Calculated properties

| crystal | symmetry | method | volume per atom [Å^3/atom] | lab value |
|---|---|---|---|---|
| graphite (C) | P63/mmc, hexagonal | LDA | 8.6 | volume 8.82 Å³/atom (diffraction) |
| FeCo2Ni3Pd2 | Pm, monoclinic | MACE-MPA-0 (machine-learned potential) | 12.4 | - |
| SnGe2Si5 | Cm | GGA-PBEsol | 22.3 | - |
| θ-Al2O3 | C2/m, monoclinic | LDA | 9.2 | volume 9.37 Å³/atom (diffraction) |
| InGaAs2 | Pmn21, orthorhombic | PET-OMat-S (machine-learned potential) | 26.6 | - |
| Si | - | PET-OMat-S (machine-learned potential) | 20.4 | volume 20.02 Å³/atom (300 K, diffraction) |
| CsRbH2 | R-3m, rhombohedral | GGA-PBEsol | 28.0 | - |
| AlB3N2AsP | Cm, monoclinic | PET-OMat-S (machine-learned potential) | 15.7 | - |